Calculations on Hf3Zr2C4N [Cm] with PET-OMat-S (machine-learned potential) yield a G_VRH of 170.3 GPa, a modulus of elasticity (Hill average) of 410.6 GPa, a Poisson's ratio (Hill) of 0.206, a longitudinal sound velocity vl (polycrystalline) of 6.681 km/s, an aggregate shear-wave velocity VS of 4.067 km/s and a Debye temperature ΘD from the average sound velocity of 575.1 K.
Calculations on InP [R-3m] with LDA yield a G_VRH of 33.13 GPa, a modulus of elasticity (Hill average) of 84.86 GPa, a C11 of 112.5 GPa, a C12 of 41.97 GPa and a C13 of 30.68 GPa. Experimentally, InP (F-43m) has a shear modulus of 34.3 GPa (isotropic average of measured elastic constants). Experimentally, InP (zincblende, F-43m) has a Young's modulus of 92 GPa (single crystal, 300 K, any direction within (111) plane, derived from measured elastic constants, ultrasound velocity).
Calculations on GeAs2STe3 [R3m, rhombohedral] with LDA yield a G_VRH of 28.18 GPa, a modulus of elasticity (Hill average) of 70.69 GPa, a C11 of 106.4 GPa, a C12 of 34.44 GPa, a C13 of 31.01 GPa and a C33 of 52.62 GPa.
Calculations on YScInN3 [Imm2, orthorhombic] with LDA yield a G_VRH of 110.9 GPa, a modulus of elasticity (Hill average) of 279.5 GPa, a Poisson's ratio (Hill) of 0.260, a longitudinal sound velocity vl (polycrystalline) of 7.271 km/s and an aggregate shear-wave velocity VS of 4.139 km/s.
With PBE+D3(BJ), we obtain for Hf2SnSe6 [P-3m1, trigonal] a G_VRH of 23.46 GPa, a modulus of elasticity (Hill average) of 57.60 GPa, a C11 of 114.7 GPa, a C12 of 24.86 GPa and a C13 of 10.33 GPa.
Calculations on V6Cu2CO [P4/mmm, tetragonal] with MACE-MPA-0 (machine-learned potential) yield a G_VRH of 52.69 GPa, a modulus of elasticity (Hill average) of 137.2 GPa, a C11 of 246.3 GPa, a C12 of 89.88 GPa, a C13 of 63.81 GPa and a C33 of 149.6 GPa.
Calculations on C15 HfZn2 [Fd-3m, cubic] with SevenNet-0 (machine-learned potential) yield a G_VRH of 28.91 GPa, a modulus of elasticity (Hill average) of 80.04 GPa, a C11 of 154.0 GPa, a C12 of 96.16 GPa, a C44 of 28.89 GPa and a Poisson's ratio (Hill) of 0.385.
With SevenNet-0 (machine-learned potential), we obtain for NaCl-type SnSe a G_VRH of 19.45 GPa, a modulus of elasticity (Hill average) of 51.36 GPa, a C11 of 112.7 GPa, a C12 of 15.01 GPa, a C44 of 9.32 GPa and a Poisson's ratio (Hill) of 0.320. As measured, SnSe (Pnma) has a Young's modulus of 26.4 GPa (ultrasonic pulse echo) and a Poisson's ratio of 0.37 (ultrasonic pulse echo). As measured, SnSe (α, Pnma) has a shear modulus of 16 GPa.
With MACE-MPA-0 (machine-learned potential), we obtain for GaP [F-43m, cubic] (in the unit cell of GaAs) a G_VRH of 36.22 GPa, a modulus of elasticity (Hill average) of 84.55 GPa, a C11 of 83.72 GPa, a C12 of 21.65 GPa, a C44 of 40.16 GPa and a Poisson's ratio (Hill) of 0.167. Measurements on GaP (zincblende, F-43m) find a C11 of 141.2 GPa (single crystal, 300 K, n-type, 1-8e16 cm-3). Measurements on unstrained GaP (F-43m) find a Young's modulus of 140 GPa, a C44 of 70.47 GPa (single crystal, 300 K) and a Poisson's ratio of 0.31 (single crystal). Measurements on unstrained GaP (zinc blende, F-43m) find a C12 of 62.03 GPa (300 K). Measurements on unstrained GaP (zincblende, F-43m) find a shear modulus of 58 GPa (isotropic polycrystal average).
Calculations on W2CuNiAl8 [P4/mmm] with SevenNet-l3i5 (machine-learned potential) yield a G_VRH of 49.69 GPa, a modulus of elasticity (Hill average) of 130.2 GPa, a C11 of 146.4 GPa, a C12 of 108.5 GPa, a C13 of 79.23 GPa and a C33 of 204.2 GPa.
Calculations on Ba2SnPbO6 [P4/mmm, tetragonal] with MACE-MPA-0 (machine-learned potential) yield a G_VRH of 64.95 GPa, a modulus of elasticity (Hill average) of 163.4 GPa, a C11 of 212.9 GPa, a C12 of 66.14 GPa, a C13 of 61.28 GPa and a C33 of 211.1 GPa.
With r²SCAN, we obtain for zinc-blende BSb a G_VRH of 90.96 GPa, a modulus of elasticity (Hill average) of 211.7 GPa, a C11 of 198.3 GPa, a C12 of 58.30 GPa and a C44 of 108.4 GPa.